Computed values

When InCr2As3 in P3m1 is calculated with r²SCAN+rVV10, the maximum on-site magnetic moment is 3.38 Bohr magnetons, the magnetisation μ0M is 0.01 T, the absolute DOS spin polarization at EF is 8 % and the E(lowest non-FM order) − E(FM) is -157 meV per magnetic atom.

When Ba2MoN2 in P-1 is calculated with r²SCAN, the net magnetization is 0.00 μB per atom.

As measured, MnFe2O4 (Fd-3m) has a volume of 10.96 Å³/atom (diffraction). When MnFe2O4 in R-3m is calculated with r²SCAN+U+rVV10, the mean atomic volume is 11.4 Å³ per atom.

Experimentally, Al2Ge2O7 (C2/c) has a volume of 11.39 Å³/atom (diffraction). When Al2Ge2O7 in P2/m is calculated with r²SCAN, the mean atomic volume is 9.6 Å³ per atom.

When Cs2CoO3 in Cmcm is calculated with r²SCAN, the calculated band gap is 1.29 eV.

When Sr2BC5 in C2 is calculated with r²SCAN+rVV10, the E_form is -0.19 eV/atom.

When Sc2Ga3N5 in P63mc is calculated with r²SCAN, the mean atomic volume is 11.6 Å³ per atom.

We ran r²SCAN+U on CuNi2CrO6 in R-3m and found that its density is 5.31 g/cm3, its ΔE vs. competing phases is 286 meV atom⁻¹ and its density of states at the Fermi level is 0.52 per eV per atom.

When the Fe2V2C3 (10-2) surface in C2/m is calculated with r²SCAN, the work function φ is 4.35 eV.

We ran r²SCAN on Ni3Co3C in P-3m1 and found that its E_form is 0.10 eV/atom.

We ran r²SCAN+U on BaCu2(BO3)2 in I-42m and found that its E_form is -2.17 eV/atom.

When Zr3CoC in Cmcm is calculated with r²SCAN, the calculated band gap is 0.00 eV.

We ran r²SCAN on U3Si in C2/m (remark: the magnetic order is undecided) and found that its maximum on-site magnetic moment is 1.06 Bohr magnetons, its magnetisation μ0M is 0.00 T, its absolute DOS spin polarization at EF is 0.00 % and its E(lowest non-FM order) − E(FM) is -1 meV per magnetic atom.

We ran r²SCAN+U on CuFeSc2O6 in P2/m and found that its E_form is -2.54 eV/atom.

We ran PBEsol+DMFT at 600 K with a fixed double counting, paramagnetic on Pd3Ni2 in P4/nmm and found that its charge gap of the paramagnetic DMFT solution is 0.0 eV, its ratio of the DMFT effective mass to the band mass is 2.00, its DMFT Sommerfeld coefficient per mole of formula units is 62.4 mJ/(mol K²), its maximum root-mean-square z component of the instantaneous local moment in DMFT is 1.08 Bohr magnetons and its largest dynamically screened local magnetic moment along a single axis in the paramagnetic phase (DMFT) is 0.64 Bohr magnetons.

We ran r²SCAN+rVV10 on CmPS3 in P212121 and found that its E_form is -1.19 eV/atom.